Calculated properties

Calculations on BN (#187) with mBJ yield a calculated width of the largest electronic gap close to EF of 5.919 eV and a calculated HOMO-LUMO gap of 5.919 eV. Experimentally, it has an optical gap of 6.04 eV (deep-UV cryogenic micro-photoluminescence of the exciton).
Calculations on a sheet of Janus PtSSe (P3m1) (1 layer) with PBE+D3(BJ) yield a calculated bandgap energy of 1.53 eV.
Calculations on RuTeSe (#31) with GGA-PBEsol yield a calculated bandgap energy of 0.48 eV.
Calculations on KF (potassium fluoride) (#225) with GGA-PBEsol yield a volume per atom of 18.5 Å3/atom. In experiments on KF (Fm-3m), the volume is 19.11 Å³/atom (diffraction).
Calculations on Hf₂GaSi (hafnium gallium silicide) (#31) with PET-OMat-S (machine-learned potential) yield a G_VRH of 81.09 GPa and a Young's modulus (Voigt–Reuss–Hill average) of 202.6 GPa.
Calculations on WMoS₂Se₂ (#8) with PBE+D3(BJ) yield a cell parameter a of 12.62 Å, a b-axis lattice constant of 3.222 Å, a cell length c of 5.573 Å, a density of 7.449 g/cm^3, a ⟨dNN⟩ of 2.442 Å and a β angle of the conventional unit cell of 99.26 °.
With r2SCAN+D4, we obtain for the (10-10) surface of CsCdBr3 (P63/mmc) (19.8 Å film) a conduction band minimum below the vacuum level of 2.42 eV.
With HSE06@PBE, we obtain for the neutral O interstitial in Mo₂SBr₂ (#63) (30 atoms per supercell) a calculated width of the largest electronic gap close to EF of 1.649 eV and a calculated HOMO-LUMO gap of 1.649 eV. Measurements on Mo2SBr2 (Cmcm) find a band gap of 1.64 eV (single crystal, 298 K, cleaved surface, p-type, scanning tunneling spectroscopy).
With MS2, we obtain for a 2D sheet of VTaTe₄ (vanadium tantalum telluride) (#10) (N = 2 layers) a work function of 4.72 eV.
Calculations on the (11-20) surface of ScAuGe (P63mc) (8.7 Å film) with SevenNet-0 (machine-learned potential) yield a γ_surf of 0.89 J/m^2.
With GGA-PBEsol, we obtain for B2 WMo (1 1 0) (8.9 Å thick) a work function of 4.80 eV.
With r²SCAN, we obtain for the (100) surface of Ta4NbC5 (C2/m) (13.7 Å film) a work function of 4.18 eV.
With optB88-vdW, we obtain for the (1 1 0) surface plane of TiPtSi (titanium platinum silicide) (#216) (8.3 Å thick) a conduction band minimum below the vacuum level of 3.91 eV.
With PET-OMAD-S (machine-learned potential), we obtain for GeSi₄C (#156) a C44 of 51.98 GPa, a Poisson's ratio (Voigt–Reuss–Hill average) of 0.261, an empirically estimated Vickers hardness of 8.655 GPa, an isotropic aggregate VP of 7.426 km s⁻¹, an isotropic aggregate VS of 4.222 km s⁻¹ and an elastic Debye temperature θD of 543.9 K.
With BLYP, we obtain for the (010) surface of CsGeBr2Cl (Cm) (12.0 Å film) a conduction band minimum below the vacuum level of 2.93 eV.
With LDA (VWN), we obtain for RuNi₆Al₇ intermetallic (#123) a mean density of states in a window of roughly ±0.4 eV centred on EF of 0.443 states/eV per atom.
Calculations on GaAlSbAs (I212121) with PBEsol+D3 yield an electron effective mass m* of 0.04 m₀.
Calculations on SnGe₂SeTe₂ (0 1 0) (#156) (8.5 Å thick) with vdW-DF (remark: doubtful: it includes the strain energy of another functional's geometry) yield a γ_surf of 0.23 J/m^2.
Calculations on the (001) surface of Ni2CuSn (Cmcm) (4.3 Å film) with LDA yield a mean density of states in a window of roughly ±0.2 eV centred on EF of 0.630 states/eV per atom.
With HSE06@PBE, we obtain for alpha-SnSe a calculated bandgap energy of 0.98 eV. When it is measured, the band gap is 0.9 eV (approximate).
Calculations on S-site Te (site 3 of 4) in NbMoS₄ (niobium molybdenum sulfide) (#8) (1/24 substitution) with PET-MAD-S 1.6 (machine-learned potential) (remark: doubtful: it includes the strain energy of another functional's geometry) yield a substitutional energy of 1.00 eV.
With GGA-PBEsol, we obtain for C-site As (site 2 of 3) in moissanite-6H (SiC) (x_As = 16.7%) a mean dopant-site bond length (CN = 4) of 2.889 Å and an atomic volume change ΔΩ/Ω0 of 18.04 %.
Calculations on a (100)-oriented film of RbGaF₄ (rubidium gallium fluoride) (roughly 7 angstroms thick, using the ordered phase's crystallographic axes, outermost fluorine atoms replaced by hydrogen) with LDA (remark: doubtful) yield a calculated bandgap energy of 5.81 eV.
With GGA-PBEsol, we obtain for the (0 0 1) surface plane of MnAu₂ intermetallic (#139) (12.9 Å thick) a γ_surf of 1.63 J/m^2.